{"compound": "RbO", "space_group": "P-62m", "system": "on the lattice of KO", "method": "WC", "calculated minimum direct energy gap [eV]": 2.347}
{"compound": "thallium bismuth selenide", "space_group": "R-3m", "method": "DFT (PBEsol)", "average volume per atom [Å^3/atom]": 29.2}
{"compound": "Al2Y2ScN5", "space_group": "C2/m", "method": "DFT (PBE)", "⟨d_NN⟩ (Y site, 6-fold coordination) [Å]": 2.400}
{"compound": "VTa4CN4", "space_group": "Cm", "method": "DFT (r2SCAN)", "lattice constant a [Å]": 12.41, "lattice parameter b [Å]": 2.935, "c [Å]": 5.817, "crystallographic density D_x [g/cm3]": 13.26, "average nearest-neighbour interatomic distance [Å]": 2.174, "cell angle beta (conventional cell) [degrees]": 95.26}
{"compound": "Ni2Fe3", "space_group": "P4/mmm", "system": "-0.75% biaxial strain in the (100) plane", "method": "DFT (PBE)", "average volume per atom [Å^3/atom]": 11.3}
{"compound": "CdSnSe2", "system": "2D form", "method": "WC", "electron band mass [m0]": 0.32}
{"compound": "V2BiTaLi4O12", "space_group": "R3", "method": "r2SCANh", "calculated minimum direct energy gap [eV]": 2.688}
{"compound": "Ge3Sn3C2", "space_group": "R3m", "method": "DFT (PBE)", "electronic density of states near the Fermi level (within about 0.2 eV) [states/eV per atom]": 0.211}
{"compound": "rutile tin dioxide", "system": "-1% uniaxial strain along [001]", "method": "PET-OMat-S (machine-learned potential)", "remark": "without LO-TO splitting", "maximum zone-center phonon frequency (no LO-TO splitting) [cm⁻¹]": 708, "experimental value": "unstrained SnO2 (rutile, P42/mnm): highest zone-centre phonon 776 cm⁻¹ (B2g Raman)"}
{"compound": "SnCa", "space_group": "Cmcm", "method": "DFT (LDA)", "remark": "doubtful", "mean Fermi velocity ⟨v_F⟩ [10⁵ m/s]": 3.855}
{"compound": "CoNi2B3", "space_group": "Cmcm", "method": "MACE-MPA-0 (machine-learned potential)", "bulk modulus B [GPa]": 255}
{"compound": "InBi3SeSTe4", "system": "2D form", "method": "DFT (PBEsol)", "remark": "doubtful", "ionization potential [eV]": 5.24}
{"compound": "InAu2", "space_group": "I4/mmm", "method": "rev-vdW-DF2", "electronic density of states near the Fermi level (within about 0.2 eV) [states/eV per atom]": 0.340}
{"compound": "Pb3Ca2Si3", "space_group": "P-4m2", "method": "PW91", "electronic density of states near the Fermi level (within about 0.2 eV) [states/eV per atom]": 0.369}
{"compound": "wurtzite aluminum antimonide", "space_group": "P6_3mc", "system": "+2.4% biaxial strain in the (0001) plane", "method": "PBE+D4", "calculated minimum direct energy gap [eV]": 0.623, "experimental value": "unstrained AlSb (F-43m): smallest direct gap 2.22 eV"}
{"compound": "LiTa3", "space_group": "Pm-3n", "method": "DFT (PBEsol)", "heat of formation [eV/atom]": 0.46}
{"compound": "Rb4GeS4", "space_group": "P-43m", "system": "-4.5% biaxial strain in the (001) plane, other dimensions held", "method": "DFT (PBEsol)", "average nearest-neighbour interatomic distance [Å]": 2.664, "smallest first-neighbour distance of germanium [Å]": 2.229, "first-shell Ge bond distance (max.) [Å]": 2.229}
{"compound": "ZnMn2Se4", "space_group": "Fd-3m", "system": "+0.5% uniaxial strain along [001]", "method": "DFT (PBEsol)", "average volume per atom [Å^3/atom]": 20.4}
{"compound": "rock-salt indium nitride", "space_group": "Fm-3m", "system": "-0.75% biaxial strain in the (001) plane", "method": "DFT (PBE)", "remark": "doubtful: the gap is so narrow that the bands may be crossed or inverted", "calculated energy gap [eV]": 0.06, "experimental value": "unstrained InN (wurtzite, P63mc): band gap 0.69 eV (0 K)"}
{"compound": "TiZrHf2O8", "space_group": "Pmm2", "method": "MACE-MPA-0 (machine-learned potential)", "average volume per atom [Å^3/atom]": 11.2}
{"compound": "CeAl4", "space_group": "I4/mmm", "method": "rev-vdW-DF2+U", "magnetization M [Bohr magnetons per atom]": 0.14}
{"compound": "Ge2P2Te", "system": "2D form, -2.4% biaxial strain in its plane", "method": "PW91", "calculated energy gap [eV]": 0.00}
{"compound": "Al2ScInO6", "space_group": "Cm", "method": "DFT (LDA)", "average volume per atom [Å^3/atom]": 10.4}
{"compound": "Ru2BiNaO6", "space_group": "P4/mmm", "method": "DFT (PBE)", "heat of formation [eV/atom]": -1.02}